formula & symmetry & case & experiment & theory & remark & result \\
\hline
Si$_2$Sr & P$\bar{3}$m1 & - & - & PBEsol & - & D(E) averaged from about 0.2 eV below to about 0.2 eV above E$_F$ 0.236 states/eV per atom; average Fermi velocity 6.225 10⁵ m/s; Hill shear modulus 35.41 GPa; isotropic Young's modulus in the Voigt–Reuss–Hill (VRH) scheme 88.53 GPa; unscreened plasma energy averaged over polarisation directions 3.501 eV; free-carrier plasma energy in the ab plane 3.769 eV \\
KRbI2BrCl & P1 & - & - & PBEsol & - & effective mass of electrons 0.70 mₑ \\
AsTaY & I4/mmm & - & - & PET-OMAD-S (machine-learned potential) & - & average volume per atom 19.8 A^3/atom \\
MgZn3Se3Te & Cm & - & - & HSE06 & - & average volume per atom 25.4 A^3/atom \\
Ba3Ga2O6 & I4/mmm & - & - & PBEsol & - & effective mass of electrons 0.34 mₑ \\
Al$_6$CuRh & Fm$\bar{3}$m & - & - & PBEsol & without LO-TO splitting & top zone-centre optical mode 404 cm^-1 \\
LiCd2GaS4 & I-42m & - & - & LDA & - & effective mass of electrons 0.20 mₑ \\
CdCl$_6$CsRbSn & R3 & - & - & r2SCAN+rVV10 & - & reciprocal of the direction-averaged inverse hole effective mass 0.676 mₑ \\
AlGaS$_2$Se & Cm & - & - & PET-OMAD-S (machine-learned potential) & - & average volume per atom 22.4 A^3/atom \\
LaHfSbO6 & P312 & - & - & AM05 & - & effective mass of electrons 0.56 mₑ \\
Hf$_2$SSe$_5$V & P3m1 & lattice parameters set to Hf$_2$SnSSe$_5$ values & - & r2SCAN+rVV10 & - & D(E) averaged from about 0.2 eV below to about 0.2 eV above E$_F$ 0.286 states/eV per atom; spin polarisation of the electronic states near the Fermi level 80.94 %; maximum local spin moment 1.581 μ_B \\
AgCuZr$_2$ & P4mm & - & - & PET-MAD-S 1.6 (machine-learned potential) & - & average volume per atom 18.8 A^3/atom \\
InGa4N2As3 & R3m & - & - & PBEsol & - & ΔH$_f$ -0.10 eV per atom \\
HfK$_2$Na$_2$Te$_4$ & C222 & - & - & MS0 & - & effective mass of electrons 1.19 mₑ \\
Cu$_2$LaY & P4/mmm & - & - & r2SCAN+SOC & - & average volume per atom 22.4 A^3/atom \\
PdPt$_2$Sc$_2$Zr & C2/c & - & - & PBEsol & - & average volume per atom 18.3 A^3/atom \\
Al$_2$CoY & Cmcm & - & - & PBEsol+DMFT & - & long-time d-shell moment in the paramagnet (maximum over sites) 0.128 μ_B; largest instantaneous d-electron local moment 1.368 μ_B; quasiparticle mass enhancement 1.154 \\
CaSe$_3$ & Cmcm & - & - & PBEsol & - & Γ-point frequency of the computational cell's topmost phonon branch 270.1 cm^-1 \\
C$_2$TaTi$_3$ & Pm & - & - & PBEsol & - & average volume per atom 13.0 A^3/atom \\
AlCo$_7$ & Fm$\bar{3}$m & [001] axis strained uniaxially by +0.75% & - & r2SCAN & - & theoretical density 8.200 g/cm³; ⟨d$_{NN}$⟩ 2.497 angstrom; shortest Al–neighbor distance in the first coordination shell 2.497 angstrom; maximum first-shell Al–neighbour separation r$_{max}$ 2.510 angstrom; mean transverse normal strain -0.337 % \\
RuO2 & Pa-3 & - & - & OFR2 & - & D(E) averaged from about 0.4 eV below to about 0.4 eV above E$_F$ 0.531 states/eV per atom \\
Sc3AlN4 & Pm-3m & -2.25% uniaxial strain along [001] & - & PET-OMAD-S (machine-learned potential) & - & average volume per atom 10.4 A^3/atom \\
Mg$_2$Pd$_2$Sc & P$\bar{3}$m1 & - & - & SCAN+rVV10 & - & ΔH$_f$ -0.70 eV per atom \\
CsRbSe & P4/nmm & - & - & WC & - & theoretical minimum direct band gap 1.734 eV \\
In$_5$P$_4$Sb & I$\bar{4}$ & - & - & PBEsol0 & - & theoretical minimum direct band gap 1.556 eV \\
LiOsPbV & F$\bar{4}$3m & - & - & PET-MAD-S 1.6 (machine-learned potential) & - & lowest zone-centre optic mode frequency (negative when imaginary) 141.2 cm^-1 \\
delafossite AgAlO2 & R-3m & - & highest zone-centre phonon 711 cm⁻¹ (3-layer polytype, powder, Raman) & PBEsol & without LO-TO splitting & top zone-centre optical mode 695 cm^-1 \\
Ba$_3$InO$_5$ & I4/mcm & - & - & rev-vdW-DF2 & - & D(E) averaged from about 0.4 eV below to about 0.4 eV above E$_F$ 1.098 states/eV per atom \\
AgAsBa$_2$ & Fm$\bar{3}$m & - & - & BEEF-vdW & - & reciprocal of the direction-averaged inverse hole effective mass 0.291 mₑ; Hill shear modulus 19.35 GPa; isotropic Young's modulus in the Voigt–Reuss–Hill (VRH) scheme 47.86 GPa; c$_{11}$ 64.47 GPa; c$_{12}$ 13.16 GPa \\
AlF$_6$Sb & R$\bar{3}$ & - & - & vdW-DF2 & - & average volume per atom 14.0 A^3/atom \\
O$_7$P$_2$Sr$_2$ & C2/m & - & - & MACE-MPA-0 (machine-learned potential) & without LO-TO splitting & top zone-centre optical mode 1038 cm^-1 \\
AuK$_3$SSe & R3c & - & - & DSH & - & theoretical energy band gap 4.50 eV \\